| compound | symmetry | theory | atomic volume [Å³/atom] | experimental value |
|---|---|---|---|---|
| Ba(SH)I | P63mc | r2SCAN+rVV10 | 33.1 | - |
| ZrRu3B | Pm-3m, cubic | r2SCAN | 13.8 | - |
| ordered Sn0.875Ge0.125O2 | Immm, orthorhombic | r2SCAN | 11.7 | - |
| Ba3SnN | P63/mmc, hexagonal | HSE06 | 34.8 | - |
| Cu2ZnSiTe2Se2 | C2 | HSE06 | 24.1 | - |
| TmRhGe | Pnma, orthorhombic | r2SCAN | 18.0 | - |
| CeGaSbO6 | P312 | r2SCAN | 12.5 | - |
| Ba3RhO5 | Immm, orthorhombic | r2SCAN | 16.6 | - |
| Na2PO3 | C2/m, monoclinic | HSE06 | 13.6 | - |
| LaRhGa2 | Cmcm, orthorhombic | r2SCAN | 20.1 | - |
| La2Zr3Si4 | P21/c, monoclinic | r2SCAN | 21.8 | - |
| Rb3SiS3 | C2/m, monoclinic | HSE06 | 31.0 | - |
| AgSb2As | P4mm | r2SCAN+rVV10 | 23.9 | - |
| ordered Hg0.2Cd0.8S | I-4, tetragonal | r2SCAN | 25.5 | - |
| AlGeO3 | R-3, rhombohedral | r2SCAN | 9.2 | - |
| ordered Mg0.5Cd0.5Ag | Fm-3m, cubic | r2SCAN | 18.3 | volume = 18.29 Å³/atom (diffraction) |
| MgHf3N4 | C2/m, monoclinic | r2SCAN | 11.3 | - |
| Mo2Fe21C6 | Fm-3m, cubic | r2SCAN | 10.0 | - |
| CaSeO3 (calcium selenite) | R-3, rhombohedral | r2SCAN | 16.2 | - |
| Sc2FeC2 | C2/m, monoclinic | r2SCAN | 13.4 | - |
| ordered Ga0.5Al0.5Te | P-6m2, hexagonal | r2SCAN | 32.2 | - |
| Sr2CaIrO6 | Fm-3m | r2SCAN | 13.9 | - |
| Mn3PdS6 | R-3 | r2SCAN | 18.0 | - |
| Ge2Se3 | P-3m1, trigonal | rev-vdW-DF2 | 22.3 | - |